Calculated properties

compound  symmetry  case  method  remark  result  experiment
YZnSn  P63/mmc  -  DFT (r2SCAN)  -  E_form -0.7 eV per atom  -
monoclinic Ni₄B₃  -  Cᵢ  DFT (r2SCAN)  -  binding energy of an extra carbon atom to the host lattice -2.61 eV; ΔV on adding one C atom 5.7 Å3; difference in total cell magnetic moment (with minus without one interstitial C atom) 0.00 μB  -
K₂MoS₄  Pnma, orthorhombic  neutral V_{S}, S-rich regime  DFT (r2SCAN)  -  defect formation enthalpy ΔHf 2.6 eV  -
Tb(SeO₃)I  Pnma, orthorhombic  -  r²SCAN+rVV10  4f levels left out  calculated energy gap 3.7 eV  -
Cu₂CdSnSe₃S  Cm, monoclinic  Coᵢ  the study of a defect (r²SCAN, against HSE06's band edges)  -  defect formation energy (DFE) with EF at the center of the band gap, under defect-favoring growth conditions 1.71 eV; interstitial formation energy at mid-gap (elemental reference) 1.46 eV  -
La3ZrO  Pm-3m  -  r²SCAN+rVV10  -  modulus of rigidity (G) 30 GPa; modulus of elasticity in tension 79 GPa  -
CuTa₂Te₄  P2₁/m, monoclinic  face: (0 0 1)  r²SCAN+rVV10  -  surface energy of the most stable (001) termination 0.29 J/m^2; WF of the (001) termination with the lowest surface energy 5.09 eV  -
LaMg₆Zn₄(112̄0) surface  P6̄m2, hexagonal  -  DFT (r2SCAN)  -  workfunction 3.4 eV  -
Ba₉Sn₃O₂  P3̄m1, trigonal  -  DFT (r2SCAN)  -  compression modulus 29 GPa  -
ThGa₂  I4₁/amd, tetragonal  -  DFT (r2SCAN)  -  modulus of rigidity (G) 69 GPa; modulus of elasticity in tension 170 GPa  -
Co₈Pt  I4/mmm, tetragonal  -  r²SCAN+rVV10  -  compression modulus 209 GPa  -
RuSi₁₅C₁₆  Cm, monoclinic  -  DFT (r2SCAN)  -  E_form -0.2 eV per atom  -
Pt₃CuZn₄  I4/mmm, tetragonal  -  DFT (r2SCAN)  -  density 13.68 g/cm³; signed distance to the hull of all other phases (positive above) 6 meV atom⁻¹; cohesion energy 3.86 eV per atom; Fermi-level density of states 0.23 per eV per atom  -
Sb₃AsTe₆(102̄) surface  P2₁/m, monoclinic  -  r²SCAN+rVV10  -  ionization energy 4.7 eV  -
MnPSe3  C2/m  -  r²SCAN+rVV10  -  compression modulus 29 GPa  MnPSe3 (R-3): bulk modulus 35 GPa (powder, high-pressure XRD equation of state)
Ti3SnO8  P2/m  -  DFT (r2SCAN)  -  self-trapping energy EST of a hole 0.17 eV; hole polaron level depth (ε_pol − E_VBM) 1.16 eV; energy level above the VBM of a hole self-trapped on O 1.16 eV  -
Y₁₈Cu₆GeSi₅S₄₂(112̄0) surface  R3, rhombohedral  -  DFT (r2SCAN)  -  surface energy 0.7 J/m^2  -
Ca₅Ti₂N₆  C2/c, monoclinic  -  hybrid DFT (HSE06)  -  magnetic moment per atom 0.0 μB/atom  -
Zr3Si  P42/n  (130) surface  DFT-PBEsol  -  surface energy 2.0 J/m^2  -
Sc5HfN4  C2/m  (100) surface  DFT (r2SCAN)  -  workfunction 2.6 eV  -
ThCr2Si2-type SrRh₂As₂  -  -  DFT (r2SCAN)  -  density 7.38 g/cm³; signed distance to the hull of all other phases (positive above) 8 meV atom⁻¹; cohesion energy 4.57 eV per atom; Fermi-level density of states 0.60 per eV per atom  -
Sr₃Hf₂O₇  Ccce, orthorhombic  -  DD-RSH-CAM with spin-orbit coupling  -  calculated DD-RSH-CAM minimum direct gap minus fundamental gap 0.03 eV  -
Sc₇Ge₂Te₂  Imm2, orthorhombic  -  r²SCAN+rVV10  -  magnetic moment per atom 0.0 μB/atom  -
Zr3Sb  I-4  (110) surface  RPBE  -  RPBE-calculated hydrogen adsorption energy ΔE_H* -0.98 eV; ΔE_OH* (RPBE) -2.00 eV; RPBE adsorption energy of H relative to that of OH 1.02 eV  -